InAl₂P₂As (Imm2, orthorhombic) by DFT (PBEsol) (remark: without LO-TO splitting) → top zone-centre optical mode 415 cm⁻¹
LaYO₃ (P3m1, trigonal), keeping the LaScO₃ lattice by GW (G0W0 from PBEsol) → calculated min. direct gap 6.151 eV
cubic perovskite PbSnO3 (Pm-3m), started as Pmmm by DFT-LDA → calculated VBM–CBM gap 1.81 eV; vs observed: PbSnO3 (Fd-3m): band gap 2.8 eV (powder, UV-vis diffuse reflectance)
Li2NaAs (Fm-3m) by DFT-LDA → low-frequency dielectric constant 15.1